Simulation summary

- Mn2FePdCo2 (P4mm, #99): r2SCAN meta-GGA calculated band gap 0.0 eV
- In2Al4AsSb5 (P1, #1), neutral V_Al (site 1 of 4), 24-atom cell, chemical potentials of the pure elements: DFT (PBEsol) formation enthalpy 2.5 eV
- Pt4S3Se5, neutral S vacancy (site 2 of 3) in a sheet, 36-atom cell, from the pure elements: r2SCAN meta-GGA formation enthalpy 2.2 eV
- Mg2ScZn (I4/mmm, #139): HSE06 hybrid DFT electronic density of states near the Fermi level (within about 0.4 eV) 0.407 states/eV per atom
- La2Sb (P4/nmm), (001) surface, 9.0 Å film: v2-sregTM electronic density of states near the Fermi level (within about 0.2 eV) 1.563 states/eV per atom
- CdZnTe2 (P1, #1), Mn_Zn (site 3 of 4), 1-in-8 replacement: HSE06 hybrid DFT calculated largest spacing between adjacent energy levels near the Fermi level 1.780 eV, calculated ε(lowest unoccupied) − ε(highest occupied) 1.780 eV, total magnetization of the cell 5 Bohr magnetons, highest spin magnetic moment among all atomic sites 4.605 Bohr magnetons
- Ba2Sr3Ta4O15 (P3m1, #156): DFT (PBEsol) average volume per atom 14 Å3/atom
- YSc4AlN6 (Pmm2, #25), neutral V_Y, 48-atom cell, chemical potentials of the pure elements: DFT (PBEsol) (remark: doubtful) formation enthalpy 8.3 eV
- tetragonal calcium titanate: HSE06 hybrid DFT average volume per atom 11 Å3/atom; vs measured: volume 11.76 Å³/atom (298 K, diffraction)
- SrPd2InSi (P4/nmm, #129), (100) surface, film 8.7 angstroms in thickness: rev-vdW-DF2 (remark: doubtful: it includes the strain energy of another functional's geometry) surface energy 1.0 J/m²
- Mo4AlS8 (I-4m2, #119), (001) surface, film 4.8 angstroms in thickness: HISS (remark: doubtful: this k-mesh is coarse for a metal) electron affinity 4.5 eV
- NbSi7N8O4 (P1), far pair: r2SCAN meta-GGA (remark: doubtful: the cell isn't fully relaxed) total magnetization of the cell 2 Bohr magnetons, highest spin magnetic moment among all atomic sites 0.484 Bohr magnetons, energy of the pair relative to the two isolated defects -0.453 eV
- RuIr2Co (Cm, #8), (010) surface, film 4.0 angstroms in thickness: PET-OMat-S (machine-learned potential) surface energy 2.8 J/m²
- Cr16CoNi (C2/m, #12): PBEsol+DMFT calculated band gap 0.0 eV
- AgCu2BiF8 (I-4, #82): r²SCAN+D3(BJ) highest spin magnetic moment among all atomic sites 0.755 Bohr magnetons
- tetragonal SrNbO3: r2SCAN meta-GGA calculated band gap 0.0 eV
- MgCdHg2Te4 (P-42m, #111), Ga_Cd, 1-in-4 replacement: PET-OMat-S (machine-learned potential) ΔE_sub 0.4 eV
- WP4 (C2/c, #15), (001) surface, film 5.4 angstroms in thickness: HSE06 hybrid DFT calculated band gap 0.0 eV
- LaYTiO5 (P1, #1), neutral Ti_La, 32-atom supercell: HSE06 hybrid DFT calculated largest spacing between adjacent energy levels near the Fermi level 3.154 eV, calculated ε(lowest unoccupied) − ε(highest occupied) 1.906 eV, total magnetization of the cell 1 Bohr magnetons, highest spin magnetic moment among all atomic sites 0.711 Bohr magnetons
- LaPtAuSi2 (P4/nmm, #129), (100) surface, film 10.8 angstroms in thickness: r2SCAN meta-GGA surface energy 1.3 J/m²
- YNi4Sn6 (I-42m, #121), (001) surface, film 4.6 angstroms in thickness: DFT-LDA calculated band gap 0.0 eV
- Ga5Al2As5Sb2 (P1, #1), neutral Al_As (site 1 of 5), 28-atom cell, chemical potentials of the pure elements: DFT (PBEsol) formation enthalpy 2.1 eV
- rhombohedral indium oxide, Cu_In, 1-in-12 replacement: AM05 total magnetization of the cell 2 Bohr magnetons, highest spin magnetic moment among all atomic sites 0.825 Bohr magnetons
- Sn2SiSe2S2 (Cm): PET-OMAD-S (machine-learned potential) elastic Debye temperature θD 201.0 K